Calculated properties

With DFT-HSE06, we obtain for stannite copper cadmium germanium selenide a calculated Eg of 0.83 eV. As measured, it has a band gap of 1.29 eV (300 K).
Calculations on the (100) facet of Ruddlesden–Popper KLaTiO₄ (slab thickness = 7.6 Å) with DFT-HSE06 yield a calculated Eg of 4.38 eV. Measurements on bulk KLaTiO4 (P4/nmm) find a band gap of 4.09 eV (powder).
With DFT-PBE, we obtain for trigonal CdZn₃S₂Se₂ in P3m1 a calculated Eg of 0.72 eV.
Calculations on a sheet of 3R-WS2 in R3m (2 layers) with DFT-HSE06 yield a calculated Eg of 1.97 eV. In experiments on WS2 (R3m), the optical gap is 2.02 eV (film, 1 layer, photoluminescence band centre).
Calculations on the (100) facet of orthorhombic WMoC₂ in Imm2 (slab thickness = 8.8 Å) with DFT-PBE yield a calculated Eg of 0.00 eV. When bulk WMoC2 (hexagonal, P-6m2) is measured, the band gap is 0 eV (a metal, no gap).
Calculations on a sheet of W2Te3S with DFT-PBE yield a calculated Eg of 0.00 eV.
Calculations on CuAu-ordered InGaSb₂ with r2SCAN+rVV10 (remark: doubtful: so small a gap may close between the k-points) yield a calculated Eg of 0.06 eV. Experiment gives Ga0.5In0.5Sb (alloy, F-43m) a band gap of 0.43 eV.
With MS2, we obtain for cubic Al₃InP₄ in P-43m a calculated Eg of 2.10 eV.
Calculations on the (11-20) facet of rhombohedral NiAl (nickel monoaluminide) in R-3m (slab thickness = 4.1 Å) with DFT (LDA) yield a calculated Eg of 0.00 eV. In the lab, bulk NiAl (CsCl structure, Pm-3m) shows a band gap of 0 eV (metallic, no gap).
Calculations on monoclinic W₃S₄Se₂ in Cm with DFT-HSE06 yield a calculated Eg of 1.35 eV.
With SCAN, we obtain for a sheet of GeCrTe₃ a calculated Eg of 0.28 eV.
With DFT-PBE, we obtain for the (001) surface of TiNbO4 in P21/c (7.6 Å film) a calculated Eg of 0.00 eV.
Calculations on a sheet of monoclinic Ga₄N₃Cl₃ in Cm (1 monolayer) with HSE06@PBE yield a calculated Eg of 3.36 eV.
With HSE06@PBE, we obtain for iridarsenite (iridium diarsenide) a calculated Eg of 1.29 eV. Measurements on IrAs2 (P21/c) find an optical gap of 1.0 eV (300 K, direct, approximate).
Calculations on rhombohedral CdHgS₂ in R3m with HSE06@PBE yield a calculated Eg of 1.08 eV.
Calculations on tetragonal LaScNb₂O₈ in I-4 with DFT-PBE yield a calculated Eg of 3.48 eV.